First-principles data

Calculations on Ba2ZrSnO6 in Fm-3m with MS2 yield a computed band gap of 4.65 eV. Experiment gives BaZr0.5Sn0.5O3 (alloy, Pm-3m) a band gap of 4.2 eV (UV-vis diffuse reflectance at room temperature).
With HSE06+D3(BJ), we obtain for ordered SnPtS2Te1.5Se0.5 in Cm a computed band gap of 0.86 eV.
Calculations on rhombohedral BTO with r2SCANh yield a computed band gap of 3.72 eV. Experiment gives BaTiO3 (P4mm) a band gap of 3.2 eV.
Calculations on Ga4N3As in P3m1 (+3% equibiaxial strain in (10-10), other strain components zero) with HSE yield a computed band gap of 0.00 eV.